* Z-phase NbCrN(100) surface, 4.5 Å thin film: r2SCAN (remark: doubtful) density of states N(E) averaged over approximately EF ± 0.2 eV 0.724 states/eV per atom
* Si3C in Imm2, neutral silicon monovacancy (site 2 of 3), 40-atom host supercell: r2SCAN maximum displacement of a host atom from its unrelaxed position 0.441 Å
* ZnCd7S2Se2Te4 in Pm: HSE03 (remark: doubtful: it includes the strain energy of another functional's geometry) mixing enthalpy with respect to R3m Cd4SSeTe2 and R3m Zn4SSeTe2 -2.398 meV per atom
* Al5GaPN5 in Cm: PBEsol directional harmonic mean hole mass ⟨1/mh*⟩⁻¹ 0.722 m0, mixing enthalpy with respect to Cm Ga6PN5 and Cm Al6PN5 -4.191 meV per atom
* NbMo2S6 in Cm, 2D sheet, 1 monolayer: PBE+D3(BJ) cleavage energy Ecl 0.6 J/m^2
* KAgSiO3 in C2/c: PBEsol mean nearest-neighbour (NN) distance of silicon for a coordination number of 5 1.757 Å
* zinc-blende GaAs in F-43m, neutral As-on-Ga antisite, 32-atom cell, Ga-rich: MACE-MPA-0+D3(BJ) (machine-learned potential) ΔEf 2.3 eV
* orthorhombic Ni3Sb(100) surface, 6.3 Å thin film: PBEsol surface formation energy 1.4 J/m^2
* omeiite (OsAs2) in Pnnm, under +0.5% of biaxial strain in the (010) plane: PBEsol lattice constant a 5.455 Å, b 6.182 Å, cell parameter along the c axis 3.025 Å [observed: OsAs2 (Pnnm): a = 5.412, b = 6.19, c = 3.013 Å (diffraction, on the paper's own axes)]
* HfMoN2 in P-6m2, (11-20) surface, 7.3 Å film: PBEsol surface formation energy 2.4 J/m^2
* rutile-type MgH2(100) surface, 20.1 Å thin film: PBEsol surface formation energy 0.7 J/m^2
* 4H-SiC in P63mc, (10-10) surface, 8.0 Å film, hydrogen-capped: PBE theoretical band-gap energy 2.7 eV [observed: bulk SiC (4H polytype, P63mc): band gap = 3.26 eV]
* TiIrSi2(010) surface in Pmc21, 9.3 Å thin film: r2SCAN density of states N(E) averaged over approximately EF ± 0.2 eV 0.620 states/eV per atom
* SnSe2 in Fd-3m: PET-MAD-S 1.6 (machine-learned potential) G_VRH 22.45 GPa, Young's modulus E in the Hill approximation 56.57 GPa, stiffness matrix element C11 58.94 GPa, stiffness matrix element C12 29.38 GPa, stiffness matrix element C44 29.72 GPa, VRH Poisson's ratio 0.260
* Al2O3, slab cut parallel to the (0001) plane, approximately 9 Å thick, with Ga on the outermost Al sites: PBEsol theoretical band-gap energy 3.9 eV
* ordered Sn0.5Si0.5O2 in P321: LDA directional harmonic mean hole mass ⟨1/mh*⟩⁻¹ 1.440 m0